1. Co<sub>6</sub>Fe<sub>6</sub>NiPt in P4mm: DFT (PBE) calculated band gap 0.00 eV
2. ordered PtGe<sub>0.5</sub>Si<sub>0.5</sub> in Pm, at 6 gigapascals: DFT (PBEsol) calculated band gap 0.00 eV
3. GeHf<sub>3</sub>O<sub>8</sub> in P-4m2, at 12 gigapascals: HSE06@PBE calculated band gap 2.63 eV
4. ordered Si<sub>0.5</sub>Ge<sub>0.5</sub> in P3m1: HSE06@PBE calculated band gap 0.79 eV; vs measured: Si0.5Ge0.5 (alloy, amorphous): optical gap = 1.45 eV (film, hydrogenated a-Si,Ge:H, about 50 at.% Ge, glow discharge, Tauc plot)
5. YScInN3 in P3m1: B3LYP calculated band gap 2.68 eV
6. CGe<sub>3</sub>Si<sub>6</sub>Sn<sub>2</sub> in Cm, (001)-plane biaxial strain: -0.75%: DFT (PBE) calculated band gap 0.00 eV
7. CCoTS (Cu<sub>2</sub>CoSnS<sub>4</sub>) in Fmm2: DFT (r2SCAN) calculated band gap 0.17 eV
8. BaO<sub>9</sub>Sr<sub>2</sub>Ti<sub>3</sub> in P-3m1, (0001)-plane biaxial strain: +1.5%: hybrid DFT (HSE06) calculated band gap 3.11 eV
9. Ba2InTaO6 in P4/mmm, -1.5% biaxial strain in the (110) plane: HSE06@PBE calculated band gap 2.17 eV
10. ordered RuGe<sub>0.75</sub>Si<sub>0.25</sub> in R3: PBE0 (remark: doubtful: the step to a band edge, which was taken from another method's bands, may not hold here) calculated band gap 1.27 eV
11. AsB<sub>2</sub>Ga<sub>2</sub>N<sub>3</sub> in Pmm2: HSE06@PBE calculated band gap 1.81 eV
12. S<sub>2</sub>TeZn<sub>3</sub> in I-4m2, (001)-plane biaxial strain: -3%: DFT (r2SCAN) calculated band gap 1.45 eV
13. MgZn3O4 in Amm2, -2.4% uniaxial strain along [010]: DFT (PBEsol) calculated band gap 1.10 eV; vs measured: Mg0.25Zn0.75O (alloy, wurtzite, P63mc): band gap = 3.8 eV (film, 300 K, optical absorption)
14. NaNO2 in Imm2, +1.6% uniaxial strain along [010]: DFT (r2SCAN) calculated band gap 2.86 eV; vs measured: unstrained NaNO2 (Imm2): optical gap = 3.14 eV (single crystal, 298 K, approximate, optical absorption edge)
15. ordered Nb<sub>0.25</sub>Ta<sub>0.75</sub>Si in Pmmm: DFT (PBEsol) calculated band gap 0.00 eV
16. fluorite calcium fluoride: HSE06@PBE calculated band gap 9.83 eV; vs measured: band gap = 12.0 eV
17. Ni<sub>5</sub>Th in P6/mmm, (0001)-plane biaxial strain: -0.75%: DFT (LDA) calculated band gap 0.00 eV; vs measured: unstrained Ni5Th (Haucke compound, P6/mmm): band gap = 0 eV (a metal, no gap)
18. HgSeTe<sub>7</sub>Zn<sub>7</sub> in Pm, +2% uniaxial deformation along [001]: HSE06@PBE calculated band gap 1.20 eV
19. zinc-blende CdTe in F-43m: HSE06@PBE calculated band gap 1.43 eV; vs measured: band gap = 1.5 eV (bulk)
20. Co<sub>2</sub>GaLiO<sub>4</sub> in C2/m, ε<sub>biax</sub> = +3% in the (001) plane, all other strains zero: DFT (r2SCAN) calculated band gap 0.00 eV
21. InMg<sub>10</sub>Tl in C2, ε<sub>biax</sub> = -3.6% in the (001) plane, all other strains zero: DFT (PBEsol) calculated band gap 0.00 eV
22. ordered In<sub>0.5</sub>Ga<sub>0.5</sub>Bi in P3m1, using the InGaSb<sub>2</sub> cell parameters: DFT (LDA) calculated band gap 0.00 eV
23. BaGe<sub>2</sub>O<sub>6</sub>Pb in P4/mmm: HSE03 calculated band gap 0.53 eV
24. InSe, sheet, +1.6% uniaxial strain in its plane, at right angles to a shortest lattice vector: DFT (r2SCAN) calculated band gap 1.65 eV